Computed values

PbSi5 (P3m1) by SCAN => density of states within about 0.4 eV of the Fermi energy 0.107 states/eV per atom
FeB-type TiSi (Pnma), Sb_Si defect, 25% Sb by GGA-PBEsol => density of states within about 0.4 eV of the Fermi energy 0.525 states/eV per atom
TaC (F-43m) by GGA-PBEsol => density of states within about 0.4 eV of the Fermi energy 0.369 states/eV per atom, arithmetic mean of the Voigt and Reuss shear moduli 79.61 GPa, Hill Young's modulus EH 214.9 GPa, elastic tensor component C11 337.4 GPa, elastic tensor component C12 188.6 GPa, elastic tensor component C44 83.29 GPa; vs lab value: TaC (B1, Fm-3m): shear modulus = 220 GPa (300 K); TaC (Fm-3m): Young's modulus = 487 GPa (nanoindentation)
MoTaS4 (P-6m2), H_i× defect, 24-atom cell by r2SCAN+rVV10 => density of states within about 0.4 eV of the Fermi energy 0.234 states/eV per atom
LaB3C3 (R3m) by DFT-LDA => density of states within about 0.4 eV of the Fermi energy 0.204 states/eV per atom
LiTi2O4 (Imm2), N_O defect (site 3 of 4), 1 in 20 by GGA-PBEsol (remark: doubtful: the average over energy may be far from the value at the Fermi level itself, and can even change the other way) => density of states within about 0.4 eV of the Fermi energy 0.226 states/eV per atom
MoGeSi (I4mm), neutral Ge vacancy, 27-atom cell by DFT-LDA => density of states within about 0.4 eV of the Fermi energy 0.389 states/eV per atom
NbWS2Se2 (P-6m2) by PBE+D3(BJ) (remark: doubtful) => density of states within about 0.4 eV of the Fermi energy 0.391 states/eV per atom
TiGeSi (Imm2) by r²SCAN => density of states within about 0.4 eV of the Fermi energy 0.491 states/eV per atom
L21 Co2MnGa by DFT-LDA => density of states within about 0.4 eV of the Fermi energy 0.742 states/eV per atom, DOS spin polarization near EF 61.01 %, maximum spin magnetic moment on a single atom 2.540 Bohr magnetons; vs lab value: ordered moment = 3 μB (L21, for Mn)
YB6 (Pm-3m), B_i× defect, 28-atom cell by DFT-LDA => density of states within about 0.4 eV of the Fermi energy 0.102 states/eV per atom
Hf7ZrC8 (C2/m) by GGA-PBE => density of states within about 0.4 eV of the Fermi energy 0.143 states/eV per atom
face-centered cubic Ru, Co_Ru defect, 1 in 27 by r²SCAN => density of states within about 0.4 eV of the Fermi energy 1.019 states/eV per atom
Ti3Nb2CN4 (Cm), W_Nb defect (next to 2 C and 4 N), 1 in 6 by GGA-PBEsol => density of states within about 0.4 eV of the Fermi energy 0.398 states/eV per atom
TaNbVN3 (P3m1) by GGA-PBE => density of states within about 0.4 eV of the Fermi energy 0.147 states/eV per atom
costibite CoSbS (Pmn21), Ga substituting for Co, 1 in 8 by revPBE (remark: doubtful: the average over energy may be far from the value at the Fermi level itself, and can even change the other way) => density of states within about 0.4 eV of the Fermi energy 0.289 states/eV per atom
Si4C3Ge (Pmm2), Ge_Si× defect (next to 2 C), 32-atom cell by r²SCAN => density of states within about 0.4 eV of the Fermi energy 0.076 states/eV per atom
In6GaSb7 (R3m), In_Sb× defect (site 5 of 7), 42-atom cell by GGA-PBE => density of states within about 0.4 eV of the Fermi energy 0.158 states/eV per atom
YRh2 (Fd-3m) by r²SCAN (remark: doubtful: the average over energy may be far from the value at the Fermi level itself, and can even change the other way) => density of states within about 0.4 eV of the Fermi energy 0.640 states/eV per atom
YSc5N6 (P-3m1), V_N× defect (site 3 of 3), 36-atom cell by GGA-PBEsol => density of states within about 0.4 eV of the Fermi energy 0.139 states/eV per atom
NbW3 (P4/mmm), Nb_W× defect (next to 8 W), 32-atom cell by GGA-PBEsol => density of states within about 0.4 eV of the Fermi energy 0.432 states/eV per atom
W2Mo2Ge3Si5 (Pm), Ge_Mo× defect (next to 3 Ge and 7 Si), 24-atom cell by TPSS => density of states within about 0.4 eV of the Fermi energy 0.314 states/eV per atom
MoSi3C4 (P3m1) by DFT-LDA => density of states within about 0.4 eV of the Fermi energy 0.236 states/eV per atom
TiTaW2Mo4 (R-3m) by DFT-LDA => density of states within about 0.4 eV of the Fermi energy 0.588 states/eV per atom